AuCu24Dy4Na3O32 (space group #204) by r²SCAN+U => ρ 7.15 g/cm3, energy relative to competing phases 63 meV per atom
As3Hf2Na2S2Sc (space group #139) by r²SCAN+rVV10 => ρ 5.96 g/cm3, energy relative to competing phases 54 meV per atom, energy of cohesion 4.88 eV per atom, electronic DOS g(E_F) 0.08 per eV per atom
AlCoO3 (space group #194), (0001) face, non-spin-polarized by r2SCAN meta-GGA => surface formation energy 1.93 J/m^2
CoCr2O4 spinel by r²SCAN+U => largest site-resolved magnetic moment 2.48 Bohr magnetons, saturation magnetisation μ_0M_s 0.48 T, energy advantage of parallel spin alignment over the best alternative arrangement -50 meV per magnetic atom; vs experiment: net moment = 0.0114 μB/atom (the net moment of a conical spiral, on a single crystal)
Ni12Pt4Sc6Si7 (space group #216) by r2SCAN meta-GGA => cell volume per atom 13.6 Å³ per atom
Cu9O10 (space group #12), (100) face by r²SCAN+U+rVV10 => surface formation energy 0.40 J/m^2
Be3ReSiW (space group #186), (10-10) face by r2SCAN meta-GGA => surface formation energy 2.05 J/m^2
Ba8O23Pd8 (space group #2) by r²SCAN+U => E_f -1.74 eV per atom
HfNNbO3 (space group #2) by r2SCAN meta-GGA => ρ 8.26 g/cm3, energy relative to competing phases 63 meV per atom, energy of cohesion 7.18 eV per atom
AsSi (space group #160) by HSE06+D3 => calculated electronic band gap 0.38 eV; vs experiment: AsSi (C2/m): band gap = 1.45 eV (powder, diffuse reflectance)
Ag2AlAu8 (space group #12) by r2SCAN meta-GGA => bulk elastic modulus 141 GPa
Mn4ZnC2 (space group Pnma), elements: metals by r2SCAN meta-GGA => E_form of the lowest-energy stoichiometric antisite pair 2.09 eV